tetragonal Ga₆CaSr (space group I4̄m2) | r2SCAN+rVV10 | net magnetization: 0.00 μB/atom
BaBiO3 (space group Pm-3m) | r2SCAN meta-GGA | lowest principal plasma energy: 4.06 eV | solar absorptivity of a planar surface: 51 % | plasmonic quality factor −ε1/ε2 at 633 nm: 0.00 | R at 633 nm: 0.0 % | daylight transmittance at a film thickness of 10 nm: 96 % | reflectance difference between polarizations at 633 nm: 0 points
monoclinic ScAgTl₂Cl₆ (space group C2/m) | PET-MAD, harmonic, on a structure that the potential relaxed and DFT didn't | MLIP-predicted lowest ω_opt(Γ) (< 0 if imaginary): 14 cm⁻¹ | ML-potential frequency of the top Gamma-point phonon excluding the LO shift: 297 cm⁻¹ | lowest vibrational wavenumber among modes that double the unit cell (machine-learned force field, negative when imaginary): -21 cm⁻¹ | MLIP minimum phonon frequency ω_min (negative if imaginary, otherwise 0): -21 cm⁻¹ | maximum phonon frequency (machine-learning potential): 335 cm⁻¹
monoclinic NbLi₅O₅ (space group C2/m) | r2SCAN+rVV10 | volumetric mass density: 3.27 g/cc | energy above the lowest-energy combination of other phases: 13 meV atom⁻¹ | cohesive energy of the solid: 5.13 eV per atom
triclinic VAlO₄ (space group P1̄) | r2SCAN meta-GGA | ΔHf: -2.84 eV per atom
Ti2Sn (space group P21/m) | r2SCAN meta-GGA | mean atomic volume: 19.3 Å³ per atom; vs experimental value: Ti2Sn (P63/mmc): volume 17.81 Å³/atom (diffraction)
rhombohedral Sn₅Au₄ (space group R3m) | r2SCAN+rVV10 | net magnetization: 0.00 μB/atom
Na3Sm2(BO3)3 (space group Cm) | HSE06 hybrid DFT (remark: 4f levels left out) | calculated minimum direct energy gap: 5.75 eV
tetragonal Al₂CuTi (space group P4/mmm) | DFT (PBEsol) | Allen–Dynes logarithmic average frequency: 21.0 meV | twice the first moment of the Eliashberg function α²F(ω): 162 meV²
cubic TlRhNbLi (space group F4̄3m) | HSE06 hybrid DFT | calculated energy band gap: 1.29 eV
ScOs2Sb (space group Fm-3m) | r2SCAN+rVV10 | ΔHf: -0.22 eV per atom
Pb2In2Te3 (space group R-3m) | r2SCAN+rVV10 | volumetric mass density: 7.41 g/cc | energy above the lowest-energy combination of other phases: 12 meV atom⁻¹ | cohesive energy of the solid: 3.11 eV per atom | DOS at EF: 0.02 per eV per atom
cubic Be₂PdRu (space group Fm3̄m) | DFT (PBEsol) | Allen–Dynes logarithmic average frequency: 23.4 meV | defect-free London length λL: 31 nm | superconducting coherence length in the clean limit: 4651 nm | twice the first moment of the Eliashberg function α²F(ω): 374 meV²
Ta2Nb (space group Cmme) | r2SCAN meta-GGA | volumetric mass density: 13.95 g/cc | energy above the lowest-energy combination of other phases: 6 meV atom⁻¹ | cohesive energy of the solid: 7.45 eV per atom | DOS at EF: 1.30 per eV per atom
hexagonal GaMgLa (space group P6̄2m) | r2SCAN meta-GGA | ΔHf: -0.55 eV per atom
CsC4Bi (space group P-3m1) | DFT (PBEsol) | mean atomic volume: 21.6 Å³ per atom